DFT results

Crystal & Symmetry & System & measured & Method & Average volume per atom [Å³/atom] \\
\hline
tetragonal yttrium niobate & P-4m2, #115 & - & YNbO4 (C2/c): volume 12.22 Å³/atom (diffraction) & SevenNet-0 (machine-learned potential) & 11.7 \\
monoclinic Al$_{4}$AsGa$_{4}$N$_{7}$ & Pm, #6 & -0.8% uniaxial deformation along [100] & - & PBE & 12.4 \\